N [P2_1, no. 4], at 4 GPa
functional: r2SCAN+D3(BJ)
lattice constant a: 3.110 Å
lattice constant b: 5.949 Å
lattice constant c: 3.448 Å
density: 1.637 g/cm³
shortest distance from N to its first shell of neighbours: 1.105 Å
longest distance from N to its first shell of neighbours: 1.105 Å
expt.: N2 (α-cubic, Pa-3) at ambient pressure: density = 1.0265 g/cm³ (20.6 K)

C2H10N2O5 [P21212], +2.4% biaxial strain in the (100) plane, other dimensions held
functional: RS-DDH
computed smallest direct gap: 7.614 eV

La-Co-Sn compound LaCoSn4 [Cmcm, no. 63], at the lattice parameters of LaCoIn4
functional: SG4
density of states within about 0.4 eV of the Fermi level: 0.583 states/eV per atom

W2Mo2S5Te3 [P3m1, no. 156]
functional: rVV10
volume: 21.2 Å³/atom

FeTa6C3S6 [C2/m, no. 12]
functional: PBEsol+DMFT
mass enhancement of the quasiparticles: 1.181

ScPt2Co [P4/mmm]
functional: r²SCAN
density of states within about 0.2 eV of the Fermi level: 0.475 states/eV per atom
mean Fermi velocity: 4.055 10⁵ m/s
spin polarisation near the Fermi level: -64.21 %
largest spin moment on one atom: 1.873 μB

C24H12 [P21/c], at 4 GPa
functional: non-SCC DFTB+LJ (tight binding)
computed band gap: 2.83 eV
expt.: C24H12 (P21/c): optical gap = 2.8 eV (film, 100 nm, electron energy-loss spectroscopy)

Co-Pd compound Co7Pd [P-6m2, no. 187]
functional: DFT-LDA
net moment: 1.44 μB/atom

HgAg2GeSe2Te2 [P1, no. 1]
functional: GGA-PBEsol
energy of formation: -0.05 eV/atom

Ni-In compound Ni3In [P6_3/mmc, no. 194], at 16 GPa
functional: BEEF-vdW
density of states within about 0.2 eV of the Fermi level: 1.077 states/eV per atom
spin polarisation near the Fermi level: -37.25 %
largest spin moment on one atom: 0.151 μB

magnesium selenide MgSe2 [P-3m1, no. 164]
functional: r2SCAN+D3(BJ)
computed band gap: 0.00 eV

HgAg2GeSe4 [Pmn2_1, no. 31], biaxially strained by -1% in the (001) plane
functional: r²SCAN
lattice constant a: 8.160 Å
lattice constant b: 7.299 Å
lattice constant c: 7.054 Å
density: 6.362 g/cm³
mean distance to the nearest neighbour: 2.463 Å
shortest distance from Hg to its first shell of neighbours: 2.641 Å

W5Si3 [I4/mcm]
functional: HSE
volume: 14.2 Å³/atom

ordered Pt3In0.5Al0.5 [P4/mmm, no. 123]
functional: GGA-PBEsol
remark: without LO-TO splitting
top optical phonon: 254 cm-1

2H-CuAlO2 [P63/mmc]
functional: MN15-L
median energy of the optical transitions: 4.704 eV

magnesium sodium tin selenide MgNa2SnSe4 [I-4, no. 82]
functional: r2SCAN+SOC
computed smallest direct gap: 2.215 eV